DFT results

Compound & Space group & System & Theory & Remark & Result & lab value \\
\hline
rhombohedral GaAl$_{2}$B$_{2}$Sb$_{5}$ & R3m, no. 160 & -0.5% uniaxial strain along [0001] & r²SCAN & - & calculated E$_{g}$ 0.00 eV & - \\
orthorhombic ScTa$_{5}$ & Cmmm, no. 65 & - & HSE03+SOC & - & calculated E$_{g}$ 0.00 eV & - \\
CsH2N & Cm & +2% biaxial strain in the (100) plane & PET-MAD-S 1.6 (machine-learned potential) & doubtful: it relaxed to a cell whose proportions differ from the given one's by over 8% & V/N 18.2 Å^3/atom & - \\
tetragonal CuAl$_{7}$ & P4/mmm, no. 123 & - & GGA-PBEsol & doubtful & density of states within about 0.2 eV of the Fermi energy 0.359 states/eV per atom & - \\
trigonal MgZn$_{2}$Se$_{3}$ & P-3m1, no. 164 & - & GGA-PBEsol & - & V/N 19.0 Å^3/atom & - \\
B20 RuGe & P2$_{1}$3, no. 198 & +1% uniaxial strain along [110] & B3PW91 & doubtful & calculated E$_{g}$ 0.97 eV & unstrained RuGe (B20 cubic, P213): band gap = 0.15 eV (ceramic, electrical resistivity) \\
trigonal Rb$_{2}$AgRhH$_{6}$ & P-3m1, no. 164 & -3% biaxial strain in the (0001) plane & r2SCAN+D3(BJ)-ATM & - & calculated direct gap E$_{g}$,dir 2.702 eV & - \\
SrMgZn2 & R3m & - & optPBE-vdW & - & formation enthalpy -0.19 eV atom⁻¹ & - \\
monoclinic SnGe$_{4}$Se$_{2}$Te$_{3}$ & Cm, no. 8 & - & PET-MAD-S 1.6 (machine-learned potential) & - & formation enthalpy -0.12 eV atom⁻¹ & - \\
tetragonal SrZn$_{4}$ & I4/mmm, no. 139 & - & r2SCAN+rVV10 & - & calculated E$_{g}$ 0.00 eV & - \\
tetragonal CuHfP$_{2}$ & P4/nmm, no. 129 & - & MACE-MPA-0 (machine-learned potential) & - & compression modulus 124 GPa & - \\
Ga7N3As4 & R3 & - & r²SCAN & - & electron effective mass 0.07 m_e & - \\
InGaSSe2 & Cc & - & HSE12s & - & isotropic shear modulus μ (Hill approximation) 16.69 GPa; E$_{VRH}$ 41.11 GPa; frequency of the highest optical mode at Γ in the computed cell 391.8 1/cm; Ga$_{2}$SSe$_{2}$–In$_{2}$SSe$_{2}$ mixing energy (Imm2 endmembers as reference) -1.633 meV atom⁻¹; Poisson's ratio ν$_{H}$ in the Hill approximation 0.232; polycrystalline longitudinal elastic wave velocity v$_{l}$ 3.205 km s⁻¹ & - \\
NaLaHfO4 & P4/nmm & - & PET-OMat-S (machine-learned potential) & - & V/N 15.1 Å^3/atom & - \\
orthorhombic WTiSi$_{2}$ & Imm2, no. 44 & - & vdW-DF-cx & - & density of states within about 0.2 eV of the Fermi energy 0.376 states/eV per atom; average band velocity magnitude at E$_{F}$ 5.082 10⁵ m/s & - \\
cubic Cd$_{3}$Te$_{2}$Cl$_{2}$ & I2$_{1}$3, no. 199 & - & PBEsol+D3 & - & V/N 25.1 Å^3/atom & - \\
monoclinic Pb$_{2}$Sn$_{3}$HgS$_{6}$ & Cm, no. 8 & - & GGA-PBEsol & - & lowest zone-centre optic mode frequency (negative when imaginary) 29.64 1/cm & - \\
scheelite ZrGeO$_{4}$ & - & - & MS-PBEl & - & formation enthalpy -2.53 eV atom⁻¹ & - \\
orthorhombic InAl$_{4}$P$_{3}$As$_{2}$ & Imm2, no. 44 & - & HSE & - & calculated direct gap E$_{g}$,dir 2.266 eV & - \\
cubic MgTiPtCu & F-43m, no. 216 & on the lattice of MgTiPtPd & HSE12s & - & density of states within about 0.2 eV of the Fermi energy 0.630 states/eV per atom; average band velocity magnitude at E$_{F}$ 4.070 10⁵ m/s & - \\
cubic YNi$_{4}$Cu & F-43m, no. 216 & - & GGA-PBEsol & - & Poisson's ratio ν$_{H}$ in the Hill approximation 0.317; polycrystalline longitudinal elastic wave velocity v$_{l}$ 5.498 km s⁻¹; transverse acoustic velocity v$_{T}$ in polycrystalline form 2.846 km s⁻¹; Debye temperature from elastic wave velocities 404.1 K & - \\
Cs2TiBr4Cl2 & I4/mmm & - & PET-OMat-S (machine-learned potential) & - & lowest zone-centre optic mode frequency (negative when imaginary) 22.58 1/cm & - \\
monoclinic Ru$_{2}$RhPt & P2/m, no. 10 & - & SevenNet-l3i5 (machine-learned potential) & - & compression modulus 272 GPa & - \\
hexagonal GdCuO$_{2}$ & P6$_{3}$/mmc, no. 194 & -2% biaxial strain in the (0001) plane & MACE-MPA-0 (machine-learned potential) & - & lowest zone-centre optic mode frequency (negative when imaginary) 32.17 1/cm & - \\
monoclinic Zr$_{2}$PbGeS$_{6}$Se$_{2}$ & Cm, no. 8 & +1% biaxial strain in the (100) plane, other dimensions held & HISS & - & calculated direct gap E$_{g}$,dir 1.633 eV & - \\
tetragonal Ni$_{2}$B & I4/mcm, no. 140 & at 3 GPa & HSE & - & calculated E$_{g}$ 0.00 eV & Ni2B (I4/mcm) at ambient pressure: band gap = 0 eV (metallic, no gap) \\
monoclinic MgZnCdSeTe$_{2}$ & C2, no. 5 & - & r2SCAN+D3(BJ) & - & electron effective mass 0.14 m_e & - \\
triclinic RbCdYBr$_{5}$Cl & P1, no. 1 & - & LDA & doubtful: it includes the strain energy of another functional's geometry & formation enthalpy -1.81 eV atom⁻¹ & - \\
tetragonal SrMgSb & I4/mmm, no. 139 & - & HSE & - & lowest zone-centre optic mode frequency (negative when imaginary) 64.94 1/cm & - \\
orthorhombic Cd$_{2}$Hg$_{2}$STe$_{3}$ & Pmm2, no. 25 & - & r2SCANh & - & calculated E$_{g}$ 0.64 eV & - \\
AgAlTe2 & I-42d & +1.6% biaxial strain in the (110) plane & r²SCAN & - & lattice parameter a 6.383 Å; c 12.29 Å; calculated density 5.176 g cm⁻³; mean nearest-neighbour distance 2.684 Å; shortest Al nearest-neighbour distance 2.643 Å; maximum first-shell bond length around aluminum 2.655 Å & unstrained AgAlTe2 (I-42d): a = 6.296, c = 11.83 Å (diffraction) \\
orthorhombic Ag$_{3}$Si & Cmmm, no. 65 & - & r²SCAN & doubtful & c 2.859 Å & - \\